First-principles data

CHGNet 0.3.0 (machine-learned potential) predicts that ordered Hf0.25Ti0.75O2 in Cmmm (+0.75% biaxial strain in the (010) plane) has a volume per atom of 11 Å³ per atom.
PBEsol gives AsSbSeTe2 in Cm a volume per atom of 28 Å³ per atom.
PBEsol gives ordered PbS0.9Se0.1 in C2/m a volume per atom of 26 Å³ per atom.
PET-OMAD-S (machine-learned potential) gives CuAl in P-6m2 (-2.25% uniaxial strain along [0001]) a volume per atom of 13 Å³ per atom. In the lab, unstrained CuAl (C2/m) shows a volume of 14.03 Å³/atom (diffraction).
r2SCAN gives ordered CdSe0.75Te0.25 in P3m1 (+3% uniaxial strain along [0001]) a volume per atom of 31 Å³ per atom.
PBE+U predicts that GdLiGe2O6 in C2/c has a volume per atom of 14 Å³ per atom.
r2SCAN+rVV10 predicts that ordered AlSe0.5S0.5 in P-6m2 has a volume per atom of 23 Å³ per atom.
PBEsol gives L12 Ni3Fe a volume per atom of 11 Å³ per atom. Measurements on it find a volume of 11.14 Å³/atom (diffraction).
PET-MAD-S 1.6 (machine-learned potential) predicts that monoclinic tungsten diphosphide (-3% uniaxial strain along [010]) has a volume per atom of 14 Å³ per atom. In experiments on unstrained WP2 (C2/m), the volume is 14.60 Å³/atom (diffraction).
PBE gives Zr2LaNaO6 in I-42m a volume per atom of 14 Å³ per atom.
PBE+D3 predicts that Hg7S5Se2 in I-4m2 has a volume per atom of 27 Å³ per atom.
PET-OMAD-S (machine-learned potential) predicts that Al2Ba3Si2 in Immm (-1.5% biaxial strain in the (100) plane) has a volume per atom of 29 Å³ per atom. In the lab, unstrained Al2Ba3Si2 (Immm) shows a volume of 29.86 Å³/atom (diffraction).
PBEsol predicts that PtGe4 in Ccce has a volume per atom of 18 Å³ per atom.
PBE predicts that In3PSb2 in I4/mmm (-0.8% uniaxial strain along [001]) has a volume per atom of 26 Å³ per atom.
GFN1-xTB (tight binding) gives Mo2WTaSe8 in Pmm2 a volume per atom of 19 Å³ per atom.
PBE+U gives VZnSrF7 in C2 a volume per atom of 14 Å³ per atom.
PBE+D3(BJ) gives ordered MoS1.25Se0.75 in P3m1 a volume per atom of 18 Å³ per atom.
PET-OMAD-S+D3(BJ) (machine-learned potential) gives α-quartz SiO2 in P3221 (-2.4% biaxial strain in the (0001) plane) a volume per atom of 12 Å³ per atom. In the lab, unstrained SiO2 (P3221) shows a volume of 12.56 Å³/atom (diffraction).
r2SCAN predicts that ThB12 (thorium dodecaboride) in Fm-3m (at 5 GPa) has a volume per atom of 8 Å³ per atom.
PBEsol predicts that ordered Ta0.5Nb0.5P in Imm2 has a volume per atom of 16 Å³ per atom.
PET-MAD-S 1.6 (machine-learned potential) predicts that LiSbTa2N4 in I-4m2 has a volume per atom of 11 Å³ per atom.
PBE gives CdCa3F8 in Cmmm (-2% uniaxial strain along [001]) a volume per atom of 14 Å³ per atom.
r2SCAN gives wurtzite ZnS in P63mc (+1% biaxial strain in the (0001) plane) a volume per atom of 20 Å³ per atom. When unstrained ZnS (P63mc) is measured, the volume is 19.81 Å³/atom (diffraction).
SevenNet-0 (machine-learned potential) predicts that Ca2TiSnO6 in P4/mmm has a volume per atom of 13 Å³ per atom.
PBE predicts that Mn3SnC in Pm-3m (-2% biaxial strain in the (001) plane) has a volume per atom of 11 Å³ per atom.
vdW-DF gives SnMoSe4 in P-6m2 (at 6 GPa) a volume per atom of 23 Å³ per atom.
SCAN gives Ta (tantalum) in Fm-3m a volume per atom of 18 Å³ per atom. As measured, Ta (P-421m) has a volume of 18.41 Å³/atom (diffraction).
PBEsol predicts that In6WO12 in R-3 (-1.5% biaxial strain in the (0001) plane) has a volume per atom of 12 Å³ per atom. In the lab, unstrained In6WO12 (R-3) shows a volume of 12.19 Å³/atom (diffraction).
PBEsol gives InBSb2 in R3m (at 4.5 GPa) a volume per atom of 23 Å³ per atom.
PET-MAD-S 1.6+D3(BJ) (machine-learned potential) gives 1T-hafnium disulfide in P-3m1 a volume per atom of 22 Å³ per atom.
PBE+U gives ZnPbTe2 in P3m1 a volume per atom of 37 Å³ per atom.
MACE-MPA-0 (machine-learned potential) gives GaAgPtCd in F-43m a volume per atom of 17 Å³ per atom.